Calculated properties

crystal	symmetry	case	method	remark	result	experiment
B2 ZrRu	-	biaxially strained by +2.4% in the (001) plane	DFT (PBE)	-	density of electronic states g(E) within roughly 0.2 eV on either side of the Fermi level 0.362 states/eV per atom; ⟨vF⟩ 5.805 10⁵ m/s; E(ε) − E(0) 23.60 meV atom⁻¹; mean in-plane normal stress in the tension-positive convention 8.610 GPa	-
NbMoAl4	F222	-	DFT (PBE)	-	density of electronic states g(E) within roughly 0.2 eV on either side of the Fermi level 0.831 states/eV per atom	-
PtAu	R-3m	biaxially strained by +1.6% in the (0001) plane	r2SCAN meta-GGA	-	density of electronic states g(E) within roughly 0.2 eV on either side of the Fermi level 0.582 states/eV per atom; ⟨vF⟩ 6.327 10⁵ m/s	-
Pd2GeSi	P21/m	-	optB88-vdW	-	density of electronic states g(E) within roughly 0.2 eV on either side of the Fermi level 0.249 states/eV per atom	-
AuFe	R-3m	on the lattice of NiFe	DFT (PBE)	-	density of electronic states g(E) within roughly 0.2 eV on either side of the Fermi level 0.816 states/eV per atom; ⟨vF⟩ 4.129 10⁵ m/s; spin polarisation near the Fermi level -52.55 %; maximum local spin moment 2.250 Bohr magnetons	AuFe (P4/mmm): ordered moment 2.5 μB (film, for Fe)
MoAlB MAB phase	Cmcm	at p = 10 GPa	SCAN	-	density of electronic states g(E) within roughly 0.2 eV on either side of the Fermi level 0.204 states/eV per atom	-
Ti2InN MAX phase	-	-	DFT-LDA	-	density of electronic states g(E) within roughly 0.2 eV on either side of the Fermi level 0.547 states/eV per atom	-
VMoN2	P6_3/mmc	biaxially strained by -1.6% in the (0001) plane	LAK	-	density of electronic states g(E) within roughly 0.2 eV on either side of the Fermi level 0.252 states/eV per atom	-
TiTaW2N4	P3m1	at p = 6 GPa	DFT (PBE)	-	density of electronic states g(E) within roughly 0.2 eV on either side of the Fermi level 0.501 states/eV per atom	-
ordered Zr0.5Ti0.5Si	Pmmn	at the lattice parameters of ZrTiGe2	rSCAN	-	density of electronic states g(E) within roughly 0.2 eV on either side of the Fermi level 0.404 states/eV per atom	-
Nb2CO	P-6m2	applied [11-20]–[1-100] shear of +4.5%	WC	-	density of electronic states g(E) within roughly 0.2 eV on either side of the Fermi level 0.109 states/eV per atom	-
ordered Hf0.4Ti0.6N	R-3m	-	DFT (PBEsol)	-	density of electronic states g(E) within roughly 0.2 eV on either side of the Fermi level 0.398 states/eV per atom	-
La2PtO4	I4/mmm	-	DFT (PBEsol)	doubtful	density of electronic states g(E) within roughly 0.2 eV on either side of the Fermi level 0.276 states/eV per atom	-
Ni4CuSn5	P4/m	-	r2SCAN meta-GGA	-	density of electronic states g(E) within roughly 0.2 eV on either side of the Fermi level 0.499 states/eV per atom	-
PbSc2NbO6	R32	-	MS2	-	density of electronic states g(E) within roughly 0.2 eV on either side of the Fermi level 0.463 states/eV per atom	-
copper	Im-3m	-	PBE+D3(BJ)	-	density of electronic states g(E) within roughly 0.2 eV on either side of the Fermi level 0.287 states/eV per atom; ⟨vF⟩ 12.16 10⁵ m/s	-